Simulation summary

PBE gives CsCl-type LiPb (remark: without LO-TO splitting) a highest optical phonon frequency at Γ of 241 cm⁻¹.
PBE gives MoIrCo2 [P4/mmm] (remark: without LO-TO splitting) a highest optical phonon frequency at Γ of 220 cm⁻¹.
LDA predicts that PbYZn [F-43m, no. 216] (remark: without LO-TO splitting) has a highest optical phonon frequency at Γ of 183 cm⁻¹.
PBEsol gives TiCu2Al [Fm-3m] (remark: without LO-TO splitting) a highest optical phonon frequency at Γ of 293 cm⁻¹.
PBEsol predicts that OSTi [P2_13, no. 198] (remark: without LO-TO splitting) has a highest optical phonon frequency at Γ of 572 cm⁻¹.
PET-OMAD-S (machine-learned potential) gives hcp Ag [P6_3/mmc, no. 194] (remark: without LO-TO splitting) a highest optical phonon frequency at Γ of 171 cm⁻¹.
PET-OMat-S (machine-learned potential) predicts that AlRuTi2 [Fm-3m, no. 225] (remark: without LO-TO splitting) has a highest optical phonon frequency at Γ of 334 cm⁻¹.
PBE predicts that zinc-blende SiGe [F-43m] (-2.4% biaxial strain in the (001) plane) (remark: without LO-TO splitting) has a highest optical phonon frequency at Γ of 413 cm⁻¹. Experiment gives Si0.5Ge0.5 (diamond-type random alloy, Fd-3m) a highest zone-centre phonon of 490 cm⁻¹ (film, 300 K, Raman scattering).